Computed values

PdCuIn$_4$ (P4/mmm, No. 123) was studied in HSE12s (remark: doubtful), where its near-Fermi-level density of states (DOS, window half-width ≈ 0.4 eV) equals 0.317 states/eV per atom.
Within HSE06, a (10-10)-oriented surface of CoIn$_8$ (P-62m, No. 189) (thickness t = 13.5 Å) is found to have a computed band gap E$_g$ of 0.00 eV.
Y$_2$NiPdAs$_2$ (Pmc2$_1$, No. 26) was studied in SevenNet-l3i5 (machine-learned potential), where its formation energy equals -1.13 eV/atom.
Within HSE12s, a (001) film of Ca2ScO3 (about 10 Å thick ({110} on the underlying cubic axes), with Sr for the outermost Ca) is found to have a near-Fermi-level density of states (DOS, window half-width ≈ 0.2 eV) of 0.205 states/eV per atom.
A two-dimensional structure of ordered SnS$_{1.5}$Te$_{0.5}$ (Pmc2$_1$, No. 26) (number of layers: 2) was studied in r2SCAN+D3(BJ), where its energy of cleavage equals 0.29 J m-2.
A (100)-oriented surface of Ti$_2$Ni$_2$Al (P4/mbm, No. 127) (thickness t = 10.1 Å) was studied in HSE06 (remark: doubtful: it includes the strain energy of another functional's geometry), where its specific surface energy equals 2.50 J m-2.
Within DD-RSH-CAM, rocksalt PbS is found to have a computed band gap E$_g$ of 0.64 eV. Experiment gives it a band gap of 0.41 eV (powder, diffuse reflectance).
Within HSE12, a (010)-oriented surface of CsGeTaS$_5$ (P-1, No. 2) (thickness t = 13.2 Å) is found to have an E$_{vac}$ − E$_{CBM}$ of 3.53 eV.
A sheet of Zr3TiTe8 (R-3m) (1 layer) was studied in rVV10, where its energy of cleavage equals 0.39 J m-2.
SnGe$_2$SiTe$_4$S$_4$ (P2, No. 3) was studied in AM05 (remark: doubtful: it includes the strain energy of another functional's geometry), where its formation energy equals -0.17 eV/atom.
Within HSEsol, a (100)-oriented surface of ScMnRuSi$_2$ (I-4m2, No. 119) (thickness t = 7.7 Å) is found to have a work function φ of 4.39 eV.
Neutral V$_{\mathrm{S}}$ in Ca$_2$S (R-3m, No. 166) (supercell of 24 atoms) was studied in r²SCAN, where its average outward movement of the atoms coordinating the defect site equals -0.009 Å and its displacement d$_{max}$ of the most displaced host atom equals 0.045 Å.